DFT results

Compound	Space group	Case	measured	Theory	Remark	Result
TiV2Mo6	P-31m, no. 162	(5-1-41)-oriented surface	-	r2SCAN meta-GGA	-	surface energy 3.09 J/m²
Ag2CdGeTe4	Pc, no. 7	-	-	r2SCAN meta-GGA	-	volume 32.3 Å³ per atom
Nb3VO5	P-1, no. 2	-	-	r2SCAN+U	-	largest atomic moment 1.47 μB; magnetisation 0.00 T; size of the spin polarisation at Fermi level 0.00 %; lead of parallel spins over the best other order -9 meV per magnetic atom
CsCuWO4	F-43m, no. 216	-	-	r2SCAN+U	-	bulk modulus 54 GPa
CuInTeS	I2_12_12_1, no. 24	-	-	r2SCAN+rVV10	-	shear modulus 23 GPa; Young's modulus 61 GPa
YPd3S4	Pm-3n, no. 223	-	-	r2SCAN meta-GGA	-	bulk modulus 116 GPa
BeSiN2	P-4m2	-	-	r2SCAN meta-GGA	-	bulk modulus 247 GPa
Li2MgGa	F-43m, no. 216	(110)-oriented surface	-	r2SCAN meta-GGA	-	work function 3.85 eV
KBaInH6	F-43m, no. 216	-	-	HSE06 hybrid DFT	-	formation energy -0.19 eV per atom
Rb2WO3(TeO3)	P213	temperature: 300	-	HSE06 hybrid DFT	-	lattice thermal conductivity along c at 300 K by the Boltzmann equation in HSE06 0.67 W/(m K)
Sr7LaPt2	C2, no. 5	compare: mixture	-	PBEsol against the same mixture relaxed again	-	energy in PBEsol above the mixture of its competing phases 42 meV per atom
KNaTaWO6	R3m, no. 160	-	-	r2SCAN meta-GGA	-	volume 12.2 Å³ per atom
ScZr3N4	Pm-3m, no. 221	-	-	r2SCAN meta-GGA	-	formation energy -2.03 eV per atom
ordered Mg0.5Cd0.5Zr4N6	P2/m, no. 10	-	-	r2SCAN meta-GGA	-	density 5.94 g/cm³; cohesive energy 6.39 eV/atom
InTe	R3m	-	InTe (I4/mcm): band gap = 0.22 eV (polycrystal, optical absorption); InTe (tetragonal TlSe-type, I4/mcm): band gap = 0.4 eV (77 K, scanning tunnelling spectroscopy)	HSE06 hybrid DFT	-	calculated least direct gap 1.02 eV; calculated band gap with spin-orbit coupling 0.91 eV
PaOs2	C222_1, no. 20	spin-paired calculation	-	r2SCAN meta-GGA	-	volume 17.9 Å³ per atom
Lu3ZrN4	Cmmm, no. 65	-	-	r2SCAN, from the Fermi surface	-	mean plasma frequency 5.05 eV
TlBa2BiAsF5	P3m1	-	-	HSE06 hybrid DFT	-	calculated band gap 0.87 eV
ZrRhSi	P-62m, no. 189	-	-	DFT (PBEsol)	-	shear modulus 96 GPa; Young's modulus 247 GPa
B6TeO12	R-3	(11-20) surface	-	r2SCAN meta-GGA	-	surface energy 0.25 J/m²
InSb3Te6	P2_1/m, no. 11	-	-	HSE06 hybrid DFT	-	calculated band gap 0.34 eV
ScZr2N3	P-3m1, no. 164	-	-	isotropic Eliashberg theory in r2SCAN	-	superconducting temperature by isotropic Eliashberg theory 8.1 K
NiPt(CN)6	Fm-3m	-	-	r2SCAN meta-GGA	-	density 2.42 g/cm³; energy above competing phases 349 meV/atom; cohesive energy 5.73 eV/atom
KAl2GeAs	P2_1/c, no. 14	(100)-oriented surface	-	r2SCAN+rVV10	may be polar	surface energy 0.90 J/m²
Be2SiO4	R-3	temperature: 300, grain: 1000	-	Boltzmann equation in r2SCAN	-	mean lattice thermal conductivity at 300 K by the Boltzmann equation in r2SCAN 60.47 W/(m K); lattice thermal conductivity in its worst direction at 300 K by the Boltzmann equation in r2SCAN 50.23 W/(m K); ratio of the best direction's lattice thermal conductivity to the worst's at 300 K by the Boltzmann equation in r2SCAN 1.61; mean width of the phonons, as a share of their frequency, at 300 K by the Boltzmann equation in r2SCAN 0.31 %; share of the lattice thermal conductivity that is tunnelling between modes at 300 K by the Boltzmann equation in r2SCAN 1.42 %; mean lattice thermal conductivity in grains of 1000 nm at 300 K by the Boltzmann equation in r2SCAN 47.56 W/(m K)
ScBeSi	P6_3/mmc, no. 194	(10-13)-oriented surface	-	r2SCAN meta-GGA	-	surface energy 1.83 J/m²
WBSe3	P3m1, no. 156	temperature: 300	-	r2SCAN+rVV10	-	lattice thermal conductivity along c at 300 K by the Boltzmann equation in r2SCAN 0.82 W/(m K)
CuPSe	Pnma, no. 62	-	-	r2SCAN meta-GGA	-	net magnetic moment 0.00 μB per atom
Ga(SeO4)F	C2/c	-	-	r2SCAN meta-GGA	-	mean electron effective mass 0.49 electron masses
GaAlGe2Si4Te2	R3m	-	-	HSE06 with spin-orbit coupling where it matters, over all directions	-	mean electron effective mass 0.43 electron masses
TlAlGeSiO6	I41/a	(100) surface	-	r2SCAN meta-GGA	-	surface energy 1.03 J/m²
YAgO2	R-3m	-	-	r2SCAN, Reuss's bound at 300 K	-	Reuss bulk modulus at 300 K by r2SCAN 110.7 GPa